Computed values

Within r²SCAN0, SrCa2As2 (P-3m1) is found to have a calculated maximum bandgap in the neighbourhood of the Fermi energy of 3.079 eV and a calculated HOMO-LUMO gap of 3.079 eV.

Within N12-SX, Ge₂Bi₃SbTe₈ (P1) is found to have a calculated maximum bandgap in the neighbourhood of the Fermi energy of 0.955 eV and a calculated HOMO-LUMO gap of 0.955 eV.

Within DFT (PBEsol), the point defect Vac_O⁰ in La₃YO₆ (P6̄m2) (30-atom simulation cell) (remark: doubtful: the moment doesn't fit the electron count, so bands are partly filled on this k-mesh) is found to have a calculated maximum bandgap in the neighbourhood of the Fermi energy of 1.436 eV and a calculated HOMO-LUMO gap of 0.000 eV.

Ga5AlP6 (P-4m2) was studied in HSE06 hybrid DFT, where its calculated maximum bandgap in the neighbourhood of the Fermi energy equals 2.248 eV and its calculated HOMO-LUMO gap equals 2.248 eV.

The point defect Yᵢ⁰ in RbYIn₂I₆ (R3) (30-atom simulation cell) was studied in r²SCANh, where its calculated maximum bandgap in the neighbourhood of the Fermi energy equals 1.148 eV, its calculated HOMO-LUMO gap equals 1.012 eV, its net μ_spin per cell equals 1 μ_B and its largest local spin magnetic moment μ_spin equals 0.297 μ_B.

The point defect Te_Zr in La₂Zr₂O₇ (Fd3̄m) (substitution level 1/8) was studied in DFT (PBEsol), where its calculated maximum bandgap in the neighbourhood of the Fermi energy equals 2.901 eV and its calculated HOMO-LUMO gap equals 2.901 eV.

The point defect Vac_Pb⁰ (site 1 of 3) in MgPb₃S₃Se (P1) (32-atom simulation cell) was studied in TASK, where its calculated maximum bandgap in the neighbourhood of the Fermi energy equals 2.082 eV and its calculated HOMO-LUMO gap equals 0.000 eV.

Within HSE06 hybrid DFT, PbCd₂Hg₂Se₅ (P1) is found to have a calculated maximum bandgap in the neighbourhood of the Fermi energy of 1.434 eV and a calculated HOMO-LUMO gap of 1.434 eV.

Within HSE06 hybrid DFT, the point defect Mn_V in NbVO₅ (Pnma) (substitution level 1/4) is found to have a calculated maximum bandgap in the neighbourhood of the Fermi energy of 2.851 eV, a calculated HOMO-LUMO gap of 2.851 eV, a net μ_spin per cell of 2 μ_B and a largest local spin magnetic moment μ_spin of 1.510 μ_B.

Ag₃SbF₁₂ (P1̄) was studied in DFT (PBEsol), where its calculated maximum bandgap in the neighbourhood of the Fermi energy equals 1.136 eV and its calculated HOMO-LUMO gap equals 0.000 eV.

The point defect Ga_Ag⁰ in AgZnGaSe₃ (Cm) (36-atom simulation cell) was studied in r²SCANh, where its calculated maximum bandgap in the neighbourhood of the Fermi energy equals 1.472 eV and its calculated HOMO-LUMO gap equals 1.472 eV.

Within HISS, the point defect Cd_In in InGaF₆ (R3̄) (substitution level 1/4) is found to have a calculated maximum bandgap in the neighbourhood of the Fermi energy of 6.842 eV, a calculated HOMO-LUMO gap of 0.000 eV, a net μ_spin per cell of 1 μ_B and a largest local spin magnetic moment μ_spin of 0.215 μ_B.

The point defect Ge_As (site 4 of 6) in Ga₈PAs₆Sb (Cm) (8.33% Ge-doped) was studied in HSE06 hybrid DFT, where its calculated maximum bandgap in the neighbourhood of the Fermi energy equals 0.815 eV and its calculated HOMO-LUMO gap equals 0.000 eV.

Within HSE06 hybrid DFT, Sc substituting for Zr in Ba3Zr2PbO9 (P-3m1) (1 in 6) is found to have a calculated maximum bandgap in the neighbourhood of the Fermi energy of 4.221 eV, a calculated HOMO-LUMO gap of 0.000 eV, a net μ_spin per cell of 0.996 μ_B and a largest local spin magnetic moment μ_spin of 0.101 μ_B.

As measured, NiWO4 (P2/c) has a band gap of 2.97 eV (wolframite) and an ordered moment of 2.25 μB (for Ni, by neutron diffraction, on a single crystal). NiWO4 (P2/c) was studied in HISS (remark: not the ground state), where its calculated maximum bandgap in the neighbourhood of the Fermi energy equals 4.495 eV, its calculated HOMO-LUMO gap equals 4.495 eV and its largest local spin magnetic moment μ_spin equals 1.783 μ_B.

Within DFT (PBEsol), a neutral Al vacancy (next to 4 P) in Ga3Al3P4As2 (Cm) (36-atom cell) (remark: doubtful) is found to have a calculated maximum bandgap in the neighbourhood of the Fermi energy of 1.118 eV.